Simulation summary

compound & space group & case & method & remark & V/N [Å^3/atom] & measured \\
\hline
Sr2STe & P4/mmm & - & PBEsol & - & 31.6 & - \\
SrMoO4 & R-3m & - & N12 & - & 11.9 & SrMoO4 (I41/a): volume 14.71 Å³/atom (diffraction) \\
zinc-blende SrO & - & - & PBEsol & - & 21.2 & SrO (Fm-3m): volume 17.19 Å³/atom (298 K, diffraction) \\
Ba4SSe3 & Pmmm & - & rMS-RPBEl & - & 36.8 & - \\
BaRh2O6 & P-31m & - & MS1 & - & 14.9 & - \\
Cd4SSe2Te & P2/m & - & HSE06 & - & 23.6 & - \\
Al4N3P & Pm & +3% biaxial strain in the (001) plane & TPSS & - & 13.1 & - \\
GaAlAs2 & Pmn21 & - & PBEsol & - & 22.7 & - \\
La4Ga2Si3Ge3 & C2 & - & r²SCAN & - & 23.0 & - \\
TiSiC2 & P-4m2 & +0.8% uniaxial strain along [100] & SCAN+rVV10 & - & 11.7 & - \\
TaVNbRu & P4mm & - & HSEsol & - & 15.2 & - \\
HfTaW & Imma & - & r2SCAN+SOC & - & 18.9 & - \\
Ba2AgCu & R3m & -3% biaxial strain in the (11-20) plane & r2SCAN+rVV10+SOC & - & 36.4 & - \\
TiP-type ZrAs & P63/mmc & started as P63/mmc & r²SCAN & - & 20.5 & volume 20.16 Å³/atom (diffraction) \\
Co2Ge & Fm-3m & - & r²SCAN & doubtful & 13.0 & - \\
Ba3CaO4 & Pm-3m & - & r²SCAN & - & 19.8 & - \\